DFT results

Formula; Space group; System; experimental value; Functional; Remark; Atomic volume [A^3/atom]
BaSrCaAs2; Cmc21; -; -; PET-OMAD-S+D3(BJ) (machine-learned potential); doubtful: it relaxed to a cell whose proportions differ from the given one's by over 8%; 30.4
zinc-blende beryllium selenide; F-43m, cubic; under biaxial strain of +2.4% in the (111) plane; -; DFT-HSE06; -; 17.7
Ti2NbGe6; C222, orthorhombic; -; -; DFT-HSE06; -; 15.7
TiAlAg2; Cmcm, orthorhombic; -; -; EAM (force field); doubtful: it relaxed to a cell whose proportions differ from the given one's by over 8%; 17.4
strontium disilicide; P-3m1, trigonal; -; SrSi2 (P4332): volume = 23.04 Å³/atom (diffraction); DFT-r2SCAN; -; 23.5
KCoSe2; R-3m, rhombohedral; -; -; DFT (LDA); -; 19.9
A15 V3Ir; Pm-3n, cubic; under biaxial strain of +3.6% in the (111) plane; unstrained V3Ir (Pm-3n): volume = 13.70 Å³/atom (diffraction); DFT-PBEsol; -; 13.7
chalcopyrite copper gallium telluride; I-42d, tetragonal; uniaxially strained by -0.75% along [001]; -; MACE-MPA-0 (machine-learned potential); -; 28.3